r2SCAN gives rhombohedral AlScCO (space group R-3m) a magnetization M of 0.00 μB per atom. r²SCAN+rVV10 predicts that monoclinic Pb5O4I2 (space group C2/m) has a crystallographic density D_x of 8.24 g/cm3, an energy relative to competing phases of 32 meV per atom and a cohesive energy of 3.84 eV per atom. r2SCAN gives Si: silicon with 2 Pt and 2 H added, structure b450d7 an energy referenced to the starting point of -1.30 eV. VASP (PBEsol) gives the 4H polytype of SiC containing 10^20.15 Al atoms/cm³ and 10^19.5 Sn atoms/cm³ as dopants after growth at 2175 °C with anion share 1 (remark: in holes, at the solubility limit) a log10 of the doping limit in cm⁻³ of 20.68. r2SCAN predicts that tetragonal Co2LaB2C (space group I4/mmm) (NSP calculation) has a V/N of 11.5 Å3/atom. PBEsol gives LiGaCO4 (space group Pnma) a crystallographic density D_x of 4.35 g/cm3. r²SCAN+rVV10 predicts that In2Te5(I) has a crystallographic density D_x of 5.86 g/cm3, an energy relative to competing phases of -12 meV per atom and a cohesive energy of 2.83 eV per atom. r²SCAN+D4 gives 1T-Nb2CS2 a crystallographic density D_x of 5.37 g/cm3 and a DOS at E_F of 0.29 per eV per atom. r2SCAN gives rhombohedral InYSe2 (space group R-3m) a static dielectric constant κ of 33.3. r²SCAN+rVV10 predicts that CsSrPd3Sb3 (space group C2/m) has a magnetization M of 0.00 μB per atom. r2SCAN predicts that trigonal Ba2H2Te (space group P-3m1) has a formation enthalpy of -1.17 eV per atom. r2SCAN predicts that tetragonal Mg2BaSi2 (space group I4/mmm) has a magnetization M of 0.00 μB per atom. PBE gives cubic NiSi2 (space group Fm-3m) a crystallographic density D_x of 4.72 g/cm3, an energy relative to competing phases of -19 meV per atom, a cohesive energy of 4.98 eV per atom and a DOS at E_F of 0.30 per eV per atom. Experiment gives it a density of 4.83 g/cm³. r²SCAN+rVV10 gives orthorhombic InSr3P3 (space group Pnma) a V/N of 27.4 Å3/atom. Experimentally, it has a volume of 27.47 Å³/atom (diffraction). r2SCAN gives Sr3Ca3(BO3)4 (space group R32) a V/N of 12.6 Å3/atom. PBE predicts that cubic Pa3Si (space group Pm-3m) has a crystallographic density D_x of 13.56 g/cm3, a cohesive energy of 6.66 eV per atom and a DOS at E_F of 2.32 per eV per atom. the study of a defect in DD-RSH-CAM (on r²SCAN+rVV10's structures) predicts that the H interstitial in hexagonal Mg3BN3 (space group P63/m) has an E_C − E_D of interstitial hydrogen (DD-RSH-CAM) of 1.14 eV, a defect acceptor level above the VBM (DD-RSH-CAM) of 2.66 eV and a depth of the deepest CTL from the closest band edge (DD-RSH-CAM functional) of 1.14 eV. PBE predicts that a (10-10)-oriented hexagonal TaBaSe3 surface (space group P63/mmc) has a specific surface energy of 0.17 J m⁻². r²SCAN+rVV10 gives ScNi3H (space group Pm-3m) a computed bandgap energy of 0.00 eV. r2SCAN gives Ca(HF)(AsF6)2 (space group P21/c) a computed bandgap energy of 6.44 eV. Our DFT code (PBEsol) gives AlN: AlN with 5 N added, in charge state +2, structure dee68a an energy referenced to the starting point of -0.64 eV. VASP (PBE) predicts that 10 µm of 3C-C, doped to 2e15 cm⁻³ has a breakdown voltage V_B of 2080 V, an electron drift speed at breakdown of 1.68 10⁷ cm/s and a hole ionisation threshold energy of 6.28 eV. r²SCAN+U ΔSCF, scaled to measurement gives SrAl2S4 (space group I-4) an estimated lowest Eu²⁺ 4f→5d absorption energy of 2.84 eV. r2SCAN predicts that trigonal V2Ba2NaKO8 (space group P-3m1) has a r2SCAN-calculated ε_inf of 3.23. r2SCAN predicts that marcasite-type RuP2 has a V/N of 14.6 Å3/atom. In the lab, it shows a volume of 14.42 Å³/atom (diffraction). PET-MAD gives a (100)-oriented cubic InNi4Tb surface (space group F-43m) a transition-state energy E_TS for dissociative adsorption of CO (ML force field for both relaxation and energies) of -0.20 eV, an E_ads(CO, molecular) (MLIP energies and geometries) of -2.21 eV and a dissociative adsorption energy of CO with fragments on neighboring sites, relaxed and evaluated with a machine-learned potential of -1.42 eV. PBEsol predicts that InP on +0%-strained GaInAs2 (cation first) has an absolute barrier strain of 0.0766 %. r2SCAN predicts that monoclinic Ta3N5 (space group C2/m) has a crystallographic density D_x of 9.89 g/cm3, an energy relative to competing phases of 79 meV per atom and a cohesive energy of 7.17 eV per atom. When Ta3N5 (C2/m) is measured, the density is 10.04 g/cm³ (Ti3O5 type, calculated from lattice constants, electron diffraction). the study of adsorption in BEEF-vdW (on RPBE's structures) gives a (101)-oriented orthorhombic SnCoSc surface (space group Pnma) a BEEF-vdW ensemble uncertainty in the N adsorption energy of 0.25 eV. PBE gives the H2N-Si-CH2-Si(NH)-OH dimer structure at ε = +0.5% a steric and strain contribution to the energy of 1.25 eV per dimer. r²SCAN+rVV10 predicts that tetragonal TiZrAs (space group I4/mmm) has a magnetization M of 0.00 μB per atom. r2SCAN predicts that a (0001)-oriented hexagonal Zr2Hf surface (space group P-6m2) has a specific surface energy of 1.98 J m⁻².